Computed values

DFT (PBE) run on Er4Mn3Ga8Ge8 [P4/mmm, No. 123] finished: atomic volume = 17.8 Å3/atom
rVV10 run on CdSnSe2 [P4mm] finished: atomic volume = 28.6 Å3/atom
SevenNet-l3i5 (machine-learned potential) run on Hf2PtNiSi4 [Pm] finished: atomic volume = 16.3 Å3/atom
SevenNet-l3i5+D3(BJ) (machine-learned potential) run on wurtzite CdSe finished: atomic volume = 28.8 Å3/atom; vs measured: volume 28.05 Å³/atom (diffraction)
r2SCAN meta-GGA run on CdBeSeTe [P3m1, No. 156] finished: atomic volume = 25.7 Å3/atom
PET-OMat-S (machine-learned potential) run on ST12 Ge finished: atomic volume = 21.7 Å3/atom; vs measured: volume 20.45 Å³/atom (diffraction)
DFT-LDA run on PdTl2Si2 [P-3m1, No. 164] finished: atomic volume = 21.0 Å3/atom
WC run on hcp Ru [P63/mmc], -2.4% biaxial strain in the (11-20) plane finished: atomic volume = 13.1 Å3/atom; vs measured: unstrained Ru (P63/mmc): volume 13.57 Å³/atom (diffraction)
DFT (PBEsol) run on Na5LiSe6 [P-62m, No. 189] finished: atomic volume = 24.4 Å3/atom
revPBE+D3(BJ) run on PbSnPAs [R3m] finished: atomic volume = 32.2 Å3/atom
DFT (PBE) run on cubic GaP finished: atomic volume = 20.9 Å3/atom; vs measured: volume 20.24 Å³/atom (diffraction)
PET-OMAD-S (machine-learned potential) run on PtNi3Si4 [R3, No. 146] finished: atomic volume = 12.0 Å3/atom
revTPSS run on CsLuSn2O6 [Amm2, No. 38], at a pressure of 1.5 GPa finished: atomic volume = 13.4 Å3/atom
MACE-MPA-0 (machine-learned potential) run on Fe2Ge3 [P-4c2] finished: atomic volume = 13.6 Å3/atom
DFT (PBEsol) run on InH2F [P4/mmm], -1.5% uniaxial strain along [001] finished: atomic volume = 15.0 Å3/atom
DFT (PBEsol) run on ScHf2Nb [Pmm2, No. 25], -1% equibiaxial strain in (001) finished: atomic volume = 20.6 Å3/atom
PBE+D3(BJ) run on Mo2S3Se [Pm] finished: atomic volume = 17.8 Å3/atom
DFT (PBEsol) run on Sn2GeSiO8 [Pm, No. 6] finished: atomic volume = 10.4 Å3/atom
r2SCAN+D3(BJ) run on YScGaN3 [P3m1, No. 156] finished: atomic volume = 11.6 Å3/atom
MACE-MPA-0 (machine-learned potential) run on cubic perovskite AlBiO3 [Pm-3m] finished: atomic volume = 11.0 Å3/atom
DFT (PBEsol) run on Hf2Nb3N5 [R-3m, No. 166], at a pressure of 20 GPa finished: atomic volume = 10.2 Å3/atom
PET-OMat-S (machine-learned potential) run on 8H-SiC finished: atomic volume = 10.5 Å3/atom; vs measured: volume 10.34 Å³/atom (8-layer polytype, diffraction)
DFT (PBEsol) run on ordered Ge0.875Si0.125 [Pmm2, No. 25], -3% equibiaxial strain in (100) finished: atomic volume = 21.6 Å3/atom
DFT-LDA run on Mg2CdHg2S5 [I-4m2, No. 119] finished: atomic volume = 23.5 Å3/atom